DFT results

With GGA-PBE, we obtain for the neutral $\mathrm{V_{As}}$ defect in ordered Li$_3$Sb$_{0.5}$As$_{0.5}$ in R$\bar{3}$m, no. 166 (32-atom simulation cell) a max. atomic spin moment m$_s$ of 0.015 Bohr magnetons.

With WC, we obtain for the (100) InAlO$_3$ surface in C2/m, no. 12 (12.6 Å thick) an IP of 6.75 eV.

With r²SCAN, we obtain for the (11$\bar{2}$0) Pb$_4$SnTe$_5$ surface in R$\bar{3}$m, no. 166 (9.1 Å thick) an electron affinity of 3.77 eV.

Calculations on BiSbSeTe$_2$ in C2/m, no. 12 with r²SCAN+rVV10 (remark: doubtful: it includes the strain energy of another functional's geometry) yield a formation energy per atom of -0.27 eV per atom.

With GGA-PBEsol, we obtain for Cu$_2$Au$_7$Zn$_3$ in P$\bar{6}$2m, no. 189 a near-Fermi-level density of states (DOS, window half-width ≈ 0.4 eV) of 0.312 states/eV per atom.

Calculations on B1 AlN with GW (G0W0@PBEsol) yield a calculated E$_g$ of 6.35 eV. Experiment gives AlN (P63mc) a band gap of 6.02 eV.

Calculations on the (11$\bar{2}$0) AgScS$_2$ surface in R3m, no. 160 (7.5 Å thick) with GGA-PBE yield a ⟨d$_{NN}$⟩ of 2.436 Å, a vertical distance between the film's topmost and bottommost nuclei of 6.288 Å and a shortest nearest-neighbor distance of 2.382 Å.

With optB88-vdW, we obtain for the (001) Al surface (8.0 Å thick) an electron work function of 4.40 eV. In experiments on it, the work function is 4.41 eV (fcc, (001) face).

With GGA-PBE, we obtain for the (100) TiCrSi$_2$ surface in Imm2, no. 44 (8.9 Å thick) (remark: doubtful: it includes the strain energy of another functional's geometry) a surface energy per unit area of 1.96 J/m^2.

With GGA-PBEsol, we obtain for the $\mathrm{Ir_{Pt}}$ defect (next to 3 Co and 9 Pt) in CoPt$_3$Cu$_2$ in P3m1, no. 156 (with 8.33% iridium) a near-Fermi-level density of states (DOS, window half-width ≈ 0.4 eV) of 0.780 states/eV per atom, a spin polarisation near the Fermi level of -28.24 %, a net magnetic moment of the simulation cell (spin only) of 8.701 Bohr magnetons and a max. atomic spin moment m$_s$ of 1.864 Bohr magnetons.

With SCAN, we obtain for SrBaRhO$_4$ in I4mm, no. 107 (remark: doubtful) a spin polarisation near the Fermi level of -67.17 % and a max. atomic spin moment m$_s$ of 0.583 Bohr magnetons.

Calculations on orthorhombic Cu2GeSe3 in Imm2 with GGA-PBE yield an atomic volume of 22.5 Å³/atom. Experiment gives Cu2GeSe3 (Cc) a volume of 21.48 Å³/atom (293 K, diffraction).

Calculations on NiIn$_2$ in Fm$\bar{3}$m, no. 225 with optB88-vdW yield a near-Fermi-level density of states (DOS, window half-width ≈ 0.4 eV) of 0.464 states/eV per atom.

With r²SCAN, we obtain for β-Sn$_3$N$_4$ (remark: doubtful: the gap is so narrow that the bands may be inverted) a directionally averaged hole effective mass (harmonic mean) of 2.676 mₑ.

With WC, we obtain for the (11$\bar{2}$0) BaNa$_9$ surface in P$\bar{6}$m2, no. 187 (3.9 Å thick) (remark: doubtful: it includes the strain energy of another functional's geometry) a surface energy per unit area of 0.30 J/m^2.

Calculations on the (10-10) surface of wurtzite GaN in P63mc (11.0 Å film) with GGA-PBE (remark: doubtful: it includes the strain energy of another functional's geometry) yield a surface energy per unit area of 1.64 J/m^2.

Calculations on the (11-20) surface of WC-type NbN in P-6m2 (5.9 Å film) with GGA-PBE yield a near-Fermi-level density of states (DOS, window half-width ≈ 0.2 eV) of 0.597 states/eV per atom.

With PBE0@PBE, we obtain for the (110) Mg$_2$CdO$_3$ surface in I4/mmm, no. 139 (4.4 Å thick) a calculated E$_g$ of 3.52 eV.

Calculations on SrLaBi in I4/mmm, no. 139 with PET-MAD-S 1.6 (machine-learned potential) yield a G$_{VRH}$ of 21.59 GPa, a VRH Young's modulus of 53.52 GPa, a second-order elastic constant C$_{11}$ of 52.88 GPa, a second-order elastic constant C$_{12}$ of 18.37 GPa, a second-order elastic constant C$_{13}$ of 23.53 GPa and a second-order elastic constant C$_{33}$ of 78.85 GPa.

Calculations on the (010) Ba$_2$Sn surface in Pnma, no. 62 (11.4 Å thick) with HSE03 yield an IP of 2.45 eV.

Calculations on the neutral $\mathrm{Cu_{i}}$ defect in ordered In$_{0.5}$Ga$_{0.375}$Al$_{0.125}$N in Cm, no. 8 (32-atom cell, chemical potentials of the pure elements) with LDA (remark: doubtful: it includes the strain energy of another functional's geometry) yield a formation energy E$_f$ of 3.34 eV.

With GGA-PBEsol, we obtain for the (010) ordered W$_{0.5}$Mo$_{0.5}$O$_2$ surface in Cmmm, no. 65 (7.0 Å thick) a surface energy per unit area of 1.36 J/m^2.

With LDA (VWN), we obtain for Mo$_3$GeSi$_5$ in Cm, no. 8 a near-Fermi-level density of states (DOS, window half-width ≈ 0.4 eV) of 0.144 states/eV per atom.

With GGA-PBEsol, we obtain for the neutral $\mathrm{Ti_{Co}}$ defect in C15 TiCo$_2$ (24-atom simulation cell, Co-rich chemical potentials) a formation energy E$_f$ of 1.31 eV.